| Compound | Space group | System | Theory | Remark | Result | expt. |
|---|---|---|---|---|---|---|
| CrNSiTi | R3m | - | MACE-MPA-0 (machine-learned potential) | - | incompressibility 142 GPa | - |
| O₈SiSn₃ | R-3 | +3% biaxial strain in the (10-10) plane | rigid-ion Morse (force field) | - | average volume per atom 10.7 Å^3/atom | - |
| Al₃As₂P | I-4m2 | +1.2% uniaxial strain along [001] | HSE06@PBE | - | theoretical direct band gap 2.556 eV | - |
| HgS₂Zn | P3m1 | - | MACE-MPA-0+D3(BJ) (machine-learned potential) | - | formation energy per atom -0.50 eV atom⁻¹ | - |
| GeS | - | sheet | PBEsol | - | electron affinity 3.34 eV | - |
| In2PSb | R3m | - | PET-OMat-S (machine-learned potential) | - | elastic stiffness constant C44 19.12 GPa | - |
| rock-salt lead(II) selenide | - | - | r2SCAN | - | average volume per atom 29.5 Å^3/atom | volume = 28.45 Å³/atom (120 K, diffraction) |
| BaCuGaH₆ | F-43m | - | PET-OMat-S (machine-learned potential) | - | incompressibility 54 GPa | - |
| CoNi₆Pd | R-3m | at 20 GPa | PBEsol | - | volume change -7.433 % | - |
| KLaO₆Sn₂ | Amm2 | -2% biaxial strain in the (010) plane | PBE | doubtful | energy difference ΔE with respect to the unstrained lattice 10.70 meV atom⁻¹ | - |
| Ga₂In₂SSe₃ | - | free-standing 2D crystal | PBE | doubtful | E_vac − E_VBM 6.13 eV | - |
| BaSrTi2O6 | Pm | -1.5% uniaxial strain along [100] | PET-OMAD-S (machine-learned potential) | - | energy difference ΔE with respect to the unstrained lattice 0.782 meV atom⁻¹; uniaxial stress σ (positive in tension) -1.576 GPa | - |
| Ge₂O₈SiSn | Imm2 | - | PBEsol | - | directionally averaged hole effective mass (harmonic mean) 1.300 m0 | - |
| Fe₂O₆Sr₃Zn | P4/mmm | - | PET-OMat-S (machine-learned potential) | - | elastic stiffness constant C44 35.39 GPa; Poisson's ratio from the Hill-averaged bulk and shear moduli 0.256; longitudinal acoustic velocity (polycrystalline average) 5.632 km/s; speed of sound (shear waves, polycrystal) 3.227 km/s; Debye temperature (elastic) 439.6 K | - |
| Ge2SiN4 | Pm | +1% biaxial strain in the (001) plane | PBE+D3(BJ) | - | m_e* 0.36 m0 | - |
| Al₂GaN₄Y | Cmmm | +3% biaxial strain in the (010) plane | PET-OMAD-S (machine-learned potential) | - | energy difference ΔE with respect to the unstrained lattice 12.92 meV atom⁻¹; average in-plane stress (σ_xx + σ_yy)/2 (tensile > 0) 6.291 GPa | - |
| MoP (molybdenum phosphide) | P-6m2 | - | PBE | - | N(E) within ~0.2 eV of E_F 0.403 states/eV per atom; average Fermi velocity 6.060 10⁵ m/s; Voigt–Reuss–Hill shear modulus 133.3 GPa; VRH Young's modulus 331.5 GPa; elastic stiffness constant C11 333.4 GPa; elastic stiffness constant C12 118.9 GPa | - |
| SrRuO₃ (SRO) | C2/m | +2% biaxial strain in the (100) plane | PBE | - | lattice constant a 9.658 angstrom; lattice constant b 5.724 angstrom; c-axis length 8.065 angstrom; density ρ 5.923 g/cm³; average nearest-neighbor distance 2.136 angstrom; d_min(Ru–first shell) 1.952 angstrom | unstrained SrRuO3 (orthorhombic, Pnma): density = 6.484 g/cm³ |
| Cu₃Ir₃V₂ | P-4m2 | - | PET-OMat-S (machine-learned potential) | - | elastic stiffness constant C44 87.45 GPa | - |
| Zr2InC MAX phase | P63/mmc | +1% biaxial strain in the (0001) plane | r2SCAN | - | average volume per atom 18.7 Å^3/atom | - |
| LiCu2F5 | Cmcm | +2.4% uniaxial strain along [001] | vdW-DF2 | - | magnetization M 0.00 μB per atom | - |
| ZnTe (zinc telluride) | - | - | rSCAN | - | average volume per atom 28.4 Å^3/atom | volume = 28.22 Å³/atom (diffraction) |
| N₂NbTa | P2/m | at 3 GPa | LDA | - | average volume per atom 10.3 Å^3/atom | - |
| AlBNP | P3m1 | - | GW (G0W0 from PBEsol) | - | theoretical direct band gap 2.331 eV | - |
| CuMn₄NiO₈ | F-43m | - | PBEsol | - | N(E) within ~0.4 eV of E_F 0.491 states/eV per atom; spin polarisation near the Fermi level -76.04 %; maximum local spin moment 2.412 Bohr magnetons | - |
| HfO₈TiW₂ | Pmmm | -2.4% biaxial strain in the (010) plane | PBEsol | - | N(E) within ~0.4 eV of E_F 0.550 states/eV per atom | - |
| wurtzite GaN | P63mc | at 10 GPa | LDA | - | average volume per atom 10.6 Å^3/atom | GaN (P63mc) at ambient pressure: volume = 11.52 Å³/atom (diffraction) |
| C₂SiTi | P3m1 | +2.4% biaxial strain in the (0001) plane | GLLB-SC | - | theoretical VBM–CBM gap 2.21 eV | - |
| MoTi | Pm-3m | - | r2SCAN | - | N(E) within ~0.2 eV of E_F 1.706 states/eV per atom; average Fermi velocity 4.356 10⁵ m/s; relative energy vs. the C2/m polymorph -97.37 meV atom⁻¹ | - |
| Fe₂TeO₆ (iron tellurate) | P4₂/mnm | spins ferromagnetic | PBE | - | N(E) within ~0.4 eV of E_F 0.422 states/eV per atom; spin polarisation near the Fermi level -46.93 %; maximum local spin moment 1.091 Bohr magnetons | Fe2TeO6 (tetragonal, P42/mnm): ordered moment = 4.2 μB (for Fe, neutron diffraction) |
| Nb₅Te₄ | I4/m | - | PBEsol | - | formation energy per atom -0.42 eV atom⁻¹ | - |
| InN₂Sc | P3m1 | +1.2% biaxial strain in the (0001) plane | LDA | - | average volume per atom 14.3 Å^3/atom | - |